First-principles data

Q: What does GGA-PBEsol give for Ga₄P₂AsSb in P4̄2m, no. 111?
A: The E_form is -0.3 eV per atom.

Task: estimate the GGA-PBE result for SiO2 in P6222 (+1.5% biaxial strain in the (0001) plane).
Answer: volume 14 Å³ per atom
In experiments on unstrained SiO2 (P6222), the volume is 13.23 Å³/atom (diffraction).

Q: What does GGA-PBEsol give for Mn3Ru3In2C2 in P4mm (+1.2% shear strain between [001] and [110])?
A: The computed band gap Eg is 0.0 eV.

Task: estimate the GGA-PBE result for In₂CS in R3m, no. 160 (remark: without LO-TO splitting).
Answer: ω_max(Γ) 509 cm⁻¹

Q: What does PET-OMat-S (machine-learned potential) give for SnGe₇ in Pmm2, no. 25 (+1.6% biaxial strain in the (001) plane, other dimensions held)?
A: The strain energy is 4.986 meV per atom and the mean in-plane stress σ∥ (positive = tensile) is 1.920 GPa.

Task: estimate the r²SCAN result for beta-Si₃N₄ in P6₃/m, no. 176 (started as P63).
Answer: orientationally averaged electronic relative permittivity εr,∞ 4.013
Measurements on it find an electronic permittivity of 4.

Q: What does GGA-PBE give for B2 TiCu in Pm3̄m, no. 221 (started as P4/mmm)?
A: The volume is 15 Å³ per atom.
In the lab, TiCu (P4/mmm) shows a volume of 14.08 Å³/atom (diffraction).

Task: estimate the GGA-PBE result for SmFe₂Co₂B in Cmm2, no. 35.
Answer: E_form -0.2 eV per atom

Q: What does r2SCAN+rVV10 give for NaGe₅ in P4̄2₁m, no. 113 (+1% uniaxial strain along [110])?
A: The density of electronic states g(E) within roughly 0.4 eV on either side of the Fermi level is 0.183 states/eV per atom.

Q: What does GGA-PBE give for CuGaSTe in I2₁2₁2₁, no. 24 (-2.4% biaxial strain in the (010) plane, other dimensions held)?
A: The average electron effective mass is 0.07 mₑ.

Q: What does LDA give for FePd in R3̄m, no. 166 (-3% biaxial strain in the (10-10) plane)?
A: The volume is 12 Å³ per atom.

Q: What does PBE+D3(BJ) give for Zn₂NCl in P3m1, no. 156 (+2% biaxial strain in the (0001) plane, other dimensions held)?
A: The minimum optical phonon frequency ω_min at the Γ point (imaginary modes negative) is 70.98 cm⁻¹.

Task: estimate the rigid-ion Morse (force field) result for MgZnGeO₄ in I2₁2₁2₁, no. 24.
Answer: bulk modulus 115 GPa

Q: What does GGA-PBEsol give for Cs₂PtC₂ in P3̄m1, no. 164 (+3% uniaxial strain along [0001])?
A: The volume is 29 Å³ per atom.
In experiments on unstrained Cs2PtC2 (P-3m1), the volume is 28.71 Å³/atom (diffraction).

Q: What does r²SCAN give for Pb2HfZrO6 in P4mm (-1.6% biaxial strain in the (110) plane)?
A: The cell parameter a is 5.819 Å, the cell length c is 4.159 Å, the ρ is 9.201 g/cm³, the avg. NN distance rNN is 2.126 Å, the shortest Hf–neighbor distance in the first coordination shell is 1.975 Å and the longest Hf bond length in the first coordination shell is 2.184 Å.

Q: What does TPSS give for Hf₂TiO₆ in P3̄m1, no. 164 (remark: doubtful: it includes the strain energy of another functional's geometry)?
A: The E_form is -3.3 eV per atom.

Q: What does LDA give for InBNP in R3m, no. 160?
A: The bulk modulus is 139 GPa.

Task: estimate the GGA-PBEsol result for rock-salt MgSe in Fm-3m (remark: without LO-TO splitting).
Answer: ω_max(Γ) 191 cm⁻¹

Task: estimate the GGA-PBEsol result for In4AlAs2Sb3 in R3m.
Answer: volume 31 Å³ per atom

Q: What does RPBE give for KCaZrBiO₆ in F4̄3m, no. 216?
A: The average electron effective mass is 0.35 mₑ.

Task: estimate the r²SCAN result for Ba₂OsCdC₆ in Fm3̄m, no. 225.
Answer: density of electronic states g(E) within roughly 0.2 eV on either side of the Fermi level 0.542 states/eV per atom

Task: estimate the GGA-PBE result for ZrTiO₄ in I4̄m2, no. 119 (+3% uniaxial strain along [001]).
Answer: minimum optical phonon frequency ω_min at the Γ point (imaginary modes negative) -141.2 cm⁻¹

Q: What does GGA-PBEsol give for trigonal Te in P3121 (remark: doubtful)?
A: The elastic tensor component C44 is 45.60 GPa, the Poisson's ratio (Voigt–Reuss–Hill average) is 0.235, the polycrystalline longitudinal elastic wave velocity vl is 3.205 km/s, the S-wave velocity of the polycrystalline material is 1.885 km/s and the Debye temperature from elastic constants is 195.9 K.
Experiment gives Te (P3121) a C44 of 31.8 GPa (single crystal), a Poisson's ratio of 0.33 (hexagonal), a longitudinal speed of sound of 2610 m/s, a transverse speed of sound of 1.41 km/s (polycrystal, 98% dense, ultrasonic pulse-echo) and a Debye temperature of 153 K (low-temperature value).

Q: What does MACE-MPA-0 (machine-learned potential) give for W in Im3̄m, no. 229?
A: The volume is 16 Å³ per atom.
As measured, it has a volume of 15.85 Å³/atom (diffraction).

Task: estimate the GGA-PBE result for MnNiH₄ in Cmmm, no. 65.
Answer: density of electronic states g(E) within roughly 0.2 eV on either side of the Fermi level 0.216 states/eV per atom, near-EF spin polarization -16.03 % and maximum site-projected spin moment 3.185 μB

Q: What does PET-OMat-S (machine-learned potential) give for AgAlTe₂ in Pm, no. 6 (+1.5% uniaxial strain along [100])?
A: The strain energy is 0.503 meV per atom and the uniaxial stress σ (positive in tension) is 0.405 GPa.

Task: estimate the PET-MAD-S 1.6+D3(BJ) (machine-learned potential) result for InAl₂NP₂ in P3m1, no. 156.
Answer: volume 18 Å³ per atom

Q: What does SevenNet-0 (machine-learned potential) give for EuAg₃Au₂ in Cmmm, no. 65?
A: The volume is 22 Å³ per atom.

Task: estimate the GGA-PBEsol result for LiBiS₂ in P4/mmm, no. 123.
Answer: volume 21 Å³ per atom

Q: What does revPBE give for a nanosheet of YCI (+2.4% biaxial strain in its plane)?
A: The E_vac − EF is 4.3 eV.

Task: estimate the AM05 result for a nanosheet of TaSe₂.
Answer: E_vac − EF 5.5 eV

Task: estimate the GGA-PBE result for Zr₃TiSe₈ in I4̄2m, no. 121 (remark: doubtful: the gap is so narrow that the bands may be inverted).
Answer: average electron effective mass 0.29 mₑ